HSE06+D3 run on C24H12 (P21/c), at 4 GPa finished: computed Eg = 2.78 eV; vs measured: C24H12 (P21/c): optical gap 2.8 eV (film, 100 nm, electron energy-loss spectroscopy)